When Pt2Ta (space group #71) is calculated with hybrid DFT (HSE06), the mean density of states in a window of roughly ±0.2 eV centred on EF is 0.419 states/eV per atom, the average electron speed at the Fermi level is 7.422 10⁵ m/s, the isotropic shear modulus μ (Hill approximation) is 115.7 GPa, the VRH Young's modulus is 305.2 GPa, the ν (Hill average) is 0.318 and the longitudinal sound speed in the polycrystalline material is 4.643 km/s. When ZnNi4As3 (space group #187) is calculated with PET-OMat-S (machine-learned potential), the bulk modulus B is 127 GPa. When InKRb2I4 (space group #10) is calculated with optB88-vdW (remark: doubtful: it includes the strain energy of another functional's geometry), the formation energy from the elements is -1.56 eV/atom. When BiCuSeO (space group P4/nmm) (+1.5% biaxial strain in the (001) plane) is calculated with hybrid DFT (HSE06), the theoretical smallest direct gap is 1.201 eV. When Mo5Nb (space group #123) is calculated with PET-MAD-S 1.6 (machine-learned potential), the formation energy from the elements is -0.04 eV/atom. When A15 AuV3 (space group #223) (under biaxial strain of -0.8% in the (110) plane) is calculated with hybrid DFT (HSE06), the volume per atom is 13.9 Å^3/atom. When unstrained AuV3 (Pm-3m) is measured, the volume is 15.57 Å³/atom (diffraction). We ran DFT (LDA) on SrCaMn4P4 (space group Cmmm) and found that its mean density of states in a window of roughly ±0.4 eV centred on EF is 0.859 states/eV per atom, its degree of spin polarisation around EF is -28.95 % and its largest local spin magnetic moment μ_spin is 1.012 μB. When Zn6SeTe5 (space group #146) is calculated with Stillinger-Weber (force field), the bulk modulus B is 60 GPa.